[rev-vdW-DF2] InPbPSe (space group P3m1): total magnetic moment per atom = 0.00 μB per atom
[r2SCAN+rVV10, from the optical spectrum] La4H9 (space group P4/mmm), wavelength: 633, thickness: 10: plasma frequency ω_p of the free electrons = 2.81 eV
[r2SCAN with independent particles and HSE06's gap, at long wavelengths] Nb3O7F (space group Cmm2): zero-frequency birefringence at the independent-particle level = 0.115, static refractive index in the independent-particle approximation = 2.10
[r2SCAN+rVV10] RbNa2Au3P2 (space group R-3m): average volume per atom = 23.2 Å^3/atom
[DFT (r2SCAN)] Cs2GeF6 (cesium hexafluorogermanate) (space group Fm-3m) (remark: without LO-TO splitting): highest phonon wavenumber at q = 0 (without LO–TO splitting) = 598 cm⁻¹ [lab value: highest zone-centre phonon 614 cm⁻¹ (powder, Raman)]
[DFT (r2SCAN)] LiSrSnGe (space group Cmcm): D_calc = 4.91 g cm⁻³, energy relative to competing phases = 35 meV atom⁻¹, cohesion energy = 3.20 eV/atom, N(E_F) = 0.33 per eV per atom
[DFT (r2SCAN)] ScZr (space group Pmmn): D_calc = 4.72 g cm⁻³, energy relative to competing phases = 15 meV atom⁻¹, cohesion energy = 4.85 eV/atom, N(E_F) = 1.35 per eV per atom
[DFT (r2SCAN)] Yb (ytterbium) (space group Fm-3m): average volume per atom = 35.1 Å^3/atom [lab value: volume 41.28 Å³/atom (diffraction)]